{"compound": "TaWS4", "system": "two-dimensional (2D) nanosheet, biaxial in-plane strain ε = +4.5%", "method": "r2SCAN", "calculated band gap Eg [eV]": 0.00}
{"compound": "SnHfSi2O8", "space_group": "Imm2, No. 44", "system": "under 5 GPa pressure", "method": "PBEsol", "directional harmonic mean hole mass ⟨1/mh*⟩⁻¹ [m_0]": 1.532}
{"compound": "cubic CaZrO3", "space_group": "Pm-3m", "method": "r2SCAN", "mass per unit volume [g/cm3]": 4.274, "nearest-neighbor distance averaged over all atoms [Å]": 2.228, "length of lattice vector a [Å]": 4.115, "mean bond length between the Ca site and its 12 nearest neighbours [Å]": 2.909, "experimental value": "a = 4.02 Å (diffraction); CaZrO3 (perovskite type, Pnma): density = 4.621 g/cm³ (X-ray cell volume)"}
{"compound": "raspite (PbWO4)", "space_group": "P21/c", "system": "+0.5% uniaxial strain along [100]", "method": "PBE", "remark": "doubtful", "me* [m_0]": 1.58}
{"compound": "Sc3GaAl2N6", "space_group": "Amm2, No. 38", "method": "LAK", "calculated minimum direct band gap [eV]": 2.495}
{"compound": "Zr4Co4Sb3As", "space_group": "P-43m", "method": "PBEsol", "V/N [Å^3/atom]": 17.6}
{"compound": "NaBa4V3O12", "space_group": "Im-3m, No. 229", "method": "PBE+U", "maximum local spin moment [μB]": 0.000}
{"compound": "Cs2CuYCl6", "space_group": "Fm-3m, No. 225", "method": "r2SCAN", "V/N [Å^3/atom]": 28.2}
{"compound": "Ag4PdAuSn2", "space_group": "Pm, No. 6", "method": "SevenNet-l3i5 (machine-learned potential)", "V/N [Å^3/atom]": 18.9}
{"compound": "SbVSe4", "system": "two-dimensional (2D) nanosheet", "method": "PBE", "remark": "not the ground state; doubtful", "net magnetic moment μ [Bohr magnetons per atom]": 0.17}
{"compound": "CdZn3S3Se", "space_group": "P3m1, No. 156", "system": "(0001) in-plane biaxial strain of +1.5%", "method": "PBE0@PBE", "calculated band gap Eg [eV]": 3.20}
{"compound": "WPt3", "space_group": "I4/mmm, No. 139", "system": "-2.25% equibiaxial strain in (001), other strain components zero", "method": "PBE", "nearest-neighbor distance averaged over all atoms [Å]": 2.709, "minimum first-shell distance around W [Å]": 2.709, "largest W–ligand distance in the first coordination shell [Å]": 2.783}
{"compound": "ordered Hf0.5Zr0.5N", "space_group": "P-6m2, No. 187", "system": "(0001) in-plane biaxial strain of -1.2%", "method": "rSCAN", "D(E) averaged from about 0.2 eV below to about 0.2 eV above EF [states/eV per atom]": 0.259}
{"compound": "Ni2Al5", "space_group": "R-3m, No. 166", "system": "+1.6% equibiaxial strain in (0001), other strain components zero", "method": "LDA", "nearest-neighbor distance averaged over all atoms [Å]": 2.485, "minimum first-shell distance around Ni [Å]": 2.424, "largest Ni–ligand distance in the first coordination shell [Å]": 2.442}
{"compound": "PbZnNCl", "space_group": "P3m1, No. 156", "system": "(0001) in-plane biaxial strain of -3%", "method": "rev-vdW-DF2", "me* [m_0]": 0.29}
{"compound": "MgCuO2", "space_group": "Amm2, No. 38", "method": "PBE+D3(BJ)", "mass per unit volume [g/cm3]": 4.905, "nearest-neighbor distance averaged over all atoms [Å]": 2.015, "length of lattice vector a [Å]": 2.874, "unit-cell edge length b [Å]": 2.823, "unit cell dimension c [Å]": 10.00, "mean bond length between the Cu site and its 5 nearest neighbours [Å]": 2.073}